Simulation summary

Within r2SCAN+D4, Ca6S5 (C2/m) (remark: doubtful) is found to have a directionally averaged hole effective mass (harmonic mean) of 2.191 m_e.

Within HSE06, CaMg2N2 (P-3m1) is found to have a computed lowest direct bandgap of 3.279 eV. Experimentally, CaMg2N2 (P-3m1) has a band gap of 3.2 eV (trigonal P-3m1, powder, 300 K, diffuse reflectance).

Within MACE-MPA-0 (machine-learned potential), rhombohedral double perovskite Ba2BiO6Sb is found to have a highest Γ-point phonon frequency of the simulation cell of 665.3 cm⁻¹.

BaCu2S2 (I41/amd) (-2% biaxial strain parallel to (001)) was studied in HSE03, where its computed lowest direct bandgap equals 2.490 eV. Measurements on unstrained BaCu2S2 (α, Pnma) find a band gap of 2.3 eV.